Simulation summary

We ran r²SCAN on GeSnO3 (Pm-3m) and found that its theoretical band gap is 2.1 eV.

We ran PET-MAD-S 1.6 (machine-learned potential) on Nb2CSi (R-3m) (remark: without LO-TO splitting) and found that its highest zone-center phonon is 617 cm-1.

When NbHfSrBaO6 (F-43m) is calculated with GGA-PBEsol, the volume is 14 Å³/atom.

We ran GGA-PBEsol on TiZrHf2O8 (P-42m) (+0.75% biaxial strain in the (001) plane) and found that its volume is 11 Å³/atom.

We ran MS2 on ScInN2 (P4/mmm) (+1.5% uniaxial strain along [001]) and found that its hole mass (harmonic mean over directions) is 0.511 m_e, its energy relative to the unstrained cell is 1.877 meV/atom and its uniaxial stress, positive in tension is 3.558 GPa.

We ran GGA-PBEsol on AlGaScY2N5 (Cm) (+1.5% uniaxial strain along [100]) and found that its volume is 12 Å³/atom.

When 2H-WSe2 (P63/mmc) (-0.8% biaxial strain in the (0001) plane) is calculated with GFN1-xTB (tight binding), the volume is 19 Å³/atom. When unstrained WSe2 (P63/mmc) is measured, the volume is 20.15 Å³/atom (diffraction).

When ZrOS (F-43m) is calculated with GGA-PBEsol, the hole mass (harmonic mean over directions) is 0.571 m_e.

When cubic AlN (F-43m) is calculated with GGA-PBEsol, the bulk modulus is 201 GPa. Experimentally, AlN (wurtzite, P63mc) has a bulk modulus of 220 GPa.

When NiFeB2 (Imma) (+3% biaxial strain in the (001) plane) is calculated with LDA, the magnetic moment is 0.2 μB/atom.

We ran GGA-PBEsol on GeTi2SnO6 (P4/mmm) and found that its volume is 12 Å³/atom.

When Al4P2AsSb (Pmm2) is calculated with r²SCAN, the hole mass (harmonic mean over directions) is 0.365 m_e.

When Ni3Nb (Pmmn) (+1.2% biaxial strain in the (010) plane) is calculated with GGA-PBEsol, the volume is 12 Å³/atom. In experiments on unstrained Ni3Nb (Pmmn), the volume is 12.44 Å³/atom (diffraction).

When NbBiCs4Br12 (R-3m) is calculated with GGA-PBEsol (remark: doubtful), the electron effective mass is 3.64 m_e.

We ran r²SCAN+rVV10 on WSnPtSe6 (P3m1) and found that its theoretical band gap is 0.0 eV.

When NaTaO3 (R3c) is calculated with GGA-PBEsol, the density is 7.039 g/cm³, the mean distance to the nearest neighbour is 2.051 Å, the lattice constant a is 5.500 Å, the lattice constant c is 13.61 Å and the mean distance from the Na site to its 6 nearest neighbours is 2.561 Å. Experimentally, NaTaO3 (Pnma) has a density of 7.127 g/cm³ (single crystal).

When Ti2S3Se (P3m1) is calculated with PET-OMAD-S (machine-learned potential) (remark: doubtful: it includes the strain energy of another functional's geometry), the formation energy is -1.3 eV/atom.

When NiAs-type BiNi (+2% uniaxial strain along [0001], other dimensions held) is calculated with PET-OMAD-S (machine-learned potential) (remark: without LO-TO splitting), the highest zone-center phonon is 188 cm-1.

When Ba2MnVO6 (Pmm2) is calculated with GGA-PBEsol, the density of states within about 0.2 eV of the Fermi level is 0.212 states/eV per atom, the spin polarisation near the Fermi level is 4.89 % and the largest spin moment on one atom is 2.846 μB.

When Al (Fm-3m) is calculated with r²SCAN, the volume is 16 Å³/atom. Experimentally, it has a volume of 16.41 Å³/atom (diffraction).

We ran GGA-PBEsol on a sheet of WVS4 (+1.6% biaxial strain in its plane) and found that its work function is 5.9 eV.

When VNbN2 (P-6) (+1.5% biaxial strain in the (0001) plane) is calculated with revPBE, the density of states within about 0.4 eV of the Fermi level is 0.190 states/eV per atom.

When 4H-SiC (+2.4% biaxial strain in the (0001) plane) is calculated with WC, the energy relative to the unstrained cell is 20.00 meV/atom and the mean in-plane stress, positive in tension is 13.02 GPa.

When ZnCuMgO3 (P3m1) is calculated with GGA-PBEsol, the bulk modulus is 137 GPa.

When Ti2TaNbSi2Ge2 (Pmm2) (+2% biaxial strain in the (010) plane) is calculated with GGA-PBEsol (remark: doubtful: it includes the strain energy of another functional's geometry), the energy relative to the unstrained cell is 18.27 meV/atom.

We ran LDA on ordered Sn0.1Ge0.9 (Imm2) and found that its density of states within about 0.2 eV of the Fermi level is 0.025 states/eV per atom.

When wurtzite ZnO (P63mc) (on the lattice of MgO) is calculated with GGA-PBE, the theoretical band gap is 0.9 eV. As measured, unstrained ZnO (P63mc) has a band gap of 3.2 eV (bulk).

When YZnGaO4 (R3m) (+1.6% biaxial strain in the (10-10) plane) is calculated with GGA-PBE (remark: doubtful), the hole mass (harmonic mean over directions) is 1.680 m_e.

We ran PBE+D3(BJ) on SbVS4 (P63/mmc) (spins ferromagnetic) and found that its magnetic moment is 0.2 μB/atom.

We ran GGA-PBE on a sheet of TlBr and found that its lowest optical phonon at the zone centre (negative if imaginary) is 22.70 cm⁻¹.

When TiAl2SrO6 (P4/mmm) (on the lattice of SrAl2HfO6) is calculated with revTPSS, the hole mass (harmonic mean over directions) is 0.614 m_e.

We ran GGA-PBE on HfZrO4 (Cmmm) (+1.5% biaxial strain in the (001) plane, other dimensions held) and found that its lowest optical phonon at the zone centre (negative if imaginary) is 103.0 cm⁻¹, its mean electronic relative permittivity is 4.861 and its long-wavelength refractive index (mean over directions) is 2.205.